Task: estimate the PBE+D3(BJ) result for ZrPtSe4 (P2/m) (-1.5% uniaxial strain along [100]).
Answer: mean atomic volume 22.0 Å³/atom

Task: estimate the GGA-PBEsol result for Hf2Mo2CN (Cmmm).
Answer: mean atomic volume 13.7 Å³/atom

As measured, CuY (B2 (CsCl type), Pm-3m) at ambient pressure has a band gap of 0 eV (a metal, no gap).
Q: What does GGA-PBE give for B2 CuY (at p = 1 GPa)?
A: The theoretical band gap Eg is 0.00 eV.

In experiments on InSe (P63/mmc), the band gap is 1.34 eV (as the energy of the lowest free exciton, at 17 K, by optical absorption, on a single crystal).
Task: estimate the LDA result for beta-indium monoselenide (#194) ((0001) plane strained biaxially by +1.6%).
Answer: theoretical band gap Eg 0.00 eV

Task: estimate the r²SCAN result for a two-dimensional crystal of manganese trichloride.
Answer: electron affinity 6.38 eV

Task: estimate the GGA-PBE result for trigonal ZrAl4C4 (#164) (ε_[1-100] = +2%, uniaxial).
Answer: electronic density of states near the Fermi level (within about 0.4 eV) 0.120 states/eV per atom, E(ε) − E(0) 4.209 meV per atom and σ_uniaxial (tensile > 0) 5.742 GPa

Q: What does PBE+U give for EuAl2Ge2O8 (P-3)?
A: The formation energy from the elements is -2.87 eV per atom.

Experimentally, unstrained PbTiO3 (P4mm) has a volume of 12.68 Å³/atom (298 K, diffraction).
Q: What does PET-OMat-S (machine-learned potential) give for tetragonal perovskite PTO (ε_[100] = +1.2%, uniaxial)?
A: The mean atomic volume is 14.0 Å³/atom.

Q: What does WC give for orthorhombic Ni3Pt3Fe2 (#65)?
A: The total magnetic moment per atom is 1.20 μB per atom.

Task: estimate the GGA-PBE result for monoclinic AlCu2Ni (#10).
Answer: d_min(Ni–first shell) 2.515 Å and distance from nickel to the furthest atom in its first coordination sphere 2.726 Å

Q: What does BLYP give for rhombohedral Hg2STe (#160)?
A: The electronic density of states near the Fermi level (within about 0.2 eV) is 0.082 states/eV per atom.

Q: What does PET-MAD-S 1.6 (machine-learned potential) give for anatase (titania) (ε_[001] = +1.2%, uniaxial)?
A: The E(ε) − E(0) is 0.539 meV per atom and the σ_uniaxial (tensile > 0) is 1.304 GPa.

Task: estimate the r²SCAN result for Cs2LiFeF6 (P-3m1).
Answer: largest local spin magnetic moment μ_spin 4.250 μB

Task: estimate the r2SCAN+rVV10 result for MoC (P63/mmc) (on the lattice of MoN).
Answer: electronic density of states near the Fermi level (within about 0.2 eV) 0.337 states/eV per atom and average vF 3.779 10⁵ m/s

Task: estimate the HSE result for rhombohedral Ge7Si3 (#160) ((0001) plane strained biaxially by -3%).
Answer: theoretical band gap Eg 0.72 eV

Task: estimate the PBE0@PBE result for monoclinic PbSi5N8 (#6).
Answer: theoretical band gap Eg 3.51 eV

Q: What does PBE+D2 give for FeRu (P4/mmm) (-0.5% uniaxial strain along [100]) (remark: doubtful)?
A: The mean atomic volume is 11.6 Å³/atom.

Task: estimate the LDA result for monoclinic AlGaBP3 (#8).
Answer: formation energy from the elements -0.14 eV per atom

Q: What does GGA-PBE give for monoclinic HZO (#7) (remark: doubtful)?
A: The hole effective mass (harmonic mean over directions) is 2.463 m0.

Q: What does GGA-PBE give for orthorhombic Nb3HfO8 (#71)?
A: The formation energy from the elements is -2.72 eV per atom.

Q: What does revPBE give for a two-dimensional crystal of titanium diselenide (both in-plane lattice constants changed by +1%)?
A: The electronic density of states near the Fermi level (within about 0.2 eV) is 0.209 states/eV per atom, the E(ε) − E(0) is 2.581 meV per atom and the mean in-plane stress (σxx + σyy)/2 (negative in compression) is 0.809 N/m.

When Ti3Al (P63/mmc) is measured, the formation enthalpy is -100 kJ/mol.
Q: What does r²SCAN give for hexagonal trititanium aluminide (#194)?
A: The formation energy from the elements is -0.31 eV per atom.

Q: What does PET-OMat-S (machine-learned potential) give for trigonal Sb2PCl (#156)?
A: The mean atomic volume is 27.7 Å³/atom.

Q: What does RPBE give for NaZn13 (Fm-3c)?
A: The electronic density of states near the Fermi level (within about 0.4 eV) is 0.157 states/eV per atom.